Computed values

Ba2MgS2Br2 (space group Fmmm) by HSE06 => calculated band gap E_g 3.45 eV
CPSc₃ (space group Cmcm) by HSE06 => calculated band gap E_g 0.00 eV
Au₈InSn₂ (space group C2/m), (100)-oriented surface, 7.4 Å thick layer by PBEsol => calculated band gap E_g 0.00 eV
Mo₅Nb₂Ta (space group I4/mmm), (100)-oriented surface, 6.7 Å thick layer by LDA => calculated band gap E_g 0.00 eV
AlAuCa (space group P4/nmm), (100)-oriented surface, 6.4 Å thick layer by HSE06 => calculated band gap E_g 0.00 eV
GaPb₇Sn (space group P312) by r2SCAN => calculated band gap E_g 0.00 eV
YNiGa (space group Pnma), (010) surface, 4.2 Å film by HSE12 => calculated band gap E_g 0.00 eV
O₈Sn₃Zr (space group Immm) by evGW0@r2SCAN => calculated band gap E_g 3.91 eV
IrNb₅Rh₄ (space group P4/mmm) by HSE06 => calculated band gap E_g 0.00 eV
Ir₃Zn (space group P-6m2) by HSE12s => calculated band gap E_g 0.00 eV
GeScTe (space group P4/nmm), (100)-oriented surface, 17.2 Å thick layer by r2SCAN => calculated band gap E_g 0.00 eV
Al₅Sc₂Zr (space group I4/mmm), (100)-oriented surface, 6.1 Å thick layer by HSE06 => calculated band gap E_g 0.00 eV
Pd2TeSe6 (space group P-31m), (0001) surface, 14.5 Å film by r2SCAN => calculated band gap E_g 0.00 eV
BrCa₂ClS₂Tl₂ (space group Pm) by HSE06 => calculated band gap E_g 3.18 eV
BGaNP (space group P3m1), (11-20)-oriented surface, 9.5 Å thick layer by LDA => calculated band gap E_g 1.17 eV
LaMgSn (space group P4/nmm) by r2SCAN-L => calculated band gap E_g 0.00 eV
AlGa₂InO₆ (space group C2/c), (010)-oriented surface, 9.0 Å thick layer by sX-LDA => calculated band gap E_g 2.63 eV
silver gallium ditelluride (AgGaTe₂) (space group P2₁/c) by r2SCAN => calculated band gap E_g 0.84 eV; vs lab value: AgGaTe2 (I-42d): band gap = 1.32 eV
K₄Sb₂Zn (space group R-3m), (10-10)-oriented surface, 6.9 Å thick layer by PBEsol => calculated band gap E_g 0.00 eV
BiInMg₂ (space group Pmmn), (100)-oriented surface, 13.3 Å thick layer by r2SCAN+D4+SOC => calculated band gap E_g 0.00 eV
Cu₂GaIn₅P₄S₄ (space group I-42m) by HSE06 => calculated band gap E_g 1.19 eV
NaHSe (space group Ama2) by LDA => calculated band gap E_g 1.95 eV
AcAt3 (space group P63/m), (0001) surface, 9.8 Å film by SCAN+rVV10 => calculated band gap E_g 3.12 eV
NiSi₂Y₂ (space group C2/m), (010)-oriented surface, 8.3 Å thick layer by r2SCAN => calculated band gap E_g 0.00 eV